Simulation summary

Formula; Symmetry; System; experimental value; Method; Remark; Bulk modulus [GPa]
alpha-GeTe; R3m; at 4.5 GPa; GeTe (R3m) at ambient pressure: bulk modulus 36.7 GPa (resonant ultrasound spectroscopy at room temperature); PET-OMAD-S (machine-learned potential); doubtful; 76